Computed values

Crystal, Symmetry, System, measured, Theory, Remark, Result
Ac2ClNO, P3m1, -, -, HSE06 hybrid DFT, -, calculated maximum gap around the Fermi energy 2.726 eV; calculated occupied-unoccupied gap 2.726 eV
wolframite-type indium vanadate, P2/c, -, -, GW (G0W0 from r²SCAN), -, calculated maximum gap around the Fermi energy 2.978 eV; calculated occupied-unoccupied gap 2.978 eV
AlAsO4 (aluminum arsenate), P2_1, -, -, r²SCAN+D3(BJ), -, calculated maximum gap around the Fermi energy 5.056 eV; calculated occupied-unoccupied gap 5.056 eV
Ba5Nb4O15, P-3m1, "Nb-site Ca (3-fold site), 1 in 4", "undoped Ba5Nb4O15 (P-3m1): band gap 3.59 eV (powder, UV-vis diffuse reflectance)", PBEsol+SOC, doubtful, calculated maximum gap around the Fermi energy 1.401 eV
ordered In0.5Al0.5I2, P2_1/m, "neutral I self-interstitial, 24-atom cell", -, HSE12s, "doubtful: a hybrid seldom loses a moment, so this one has probably kept a false state from its start", calculated maximum gap around the Fermi energy 2.241 eV; calculated occupied-unoccupied gap 0.000 eV; total spin magnetic moment of the cell 0.000 μB; maximum site-projected spin moment 0.000 μB
Rb2Zn2OS2, C2/m, -, -, HISS, -, calculated maximum gap around the Fermi energy 4.149 eV; calculated occupied-unoccupied gap 4.149 eV
Ga2Te5 (digallium pentatelluride), I4/m, -, "Ga2Te5 (I4/m): smallest direct gap 1.36 eV (film, optical absorption corrected for scattering)", SG4, -, calculated maximum gap around the Fermi energy 0.988 eV; calculated occupied-unoccupied gap 0.988 eV
Br2Sr2Te, P-3m1, "neutral missing Br atom, 30-atom cell", -, DFT-LDA, -, calculated maximum gap around the Fermi energy 2.121 eV; calculated occupied-unoccupied gap 0.125 eV
FeF3, I41/amd, "Mn substituting for Fe, 1 in 8", -, HSE06 hybrid DFT, -, calculated maximum gap around the Fermi energy 3.481 eV; calculated occupied-unoccupied gap 3.481 eV; total spin magnetic moment of the cell 1 μB; maximum site-projected spin moment 4.276 μB
Pb3O4, P42/mbc, "Na substituting for Pb (6-fold site), 1 in 12", "undoped Pb3O4 (red lead, P42/mbc): band gap 2.25 eV", HSE06 hybrid DFT, -, calculated maximum gap around the Fermi energy 1.544 eV; calculated occupied-unoccupied gap 0.000 eV
ordered Rb2S0.5Se0.5, R-3m, "neutral missing S atom, 24-atom cell", -, DFT-LDA, -, calculated maximum gap around the Fermi energy 1.109 eV; calculated occupied-unoccupied gap 0.407 eV
Ga3In3SeTe5, Cm, "neutral Ga on the In site (site 1 of 3), 36-atom cell", -, PBEsol+D3, -, calculated maximum gap around the Fermi energy 0.766 eV; calculated occupied-unoccupied gap 0.766 eV
LiMnPO4 (lithium manganese phosphate), Cmcm, -, -, vdW-DF2, not the ground state, calculated maximum gap around the Fermi energy 1.198 eV; calculated occupied-unoccupied gap 1.198 eV
AlB2PAs2, Imm2, "neutral P-on-As antisite, 30-atom cell", -, r²SCAN+rVV10, -, calculated maximum gap around the Fermi energy 0.930 eV; calculated occupied-unoccupied gap 0.930 eV
lithium niobite (LiNbO2), -, "Nb-site Sc, 1 in 8", -, mBEEF, "doubtful: the moment doesn't fit the electron count, so bands are partly filled on this k-mesh", calculated maximum gap around the Fermi energy 0.935 eV; calculated occupied-unoccupied gap 0.000 eV
AgHgIS, Pmma, -, -, HSE06 hybrid DFT, -, calculated maximum gap around the Fermi energy 2.284 eV; calculated occupied-unoccupied gap 2.284 eV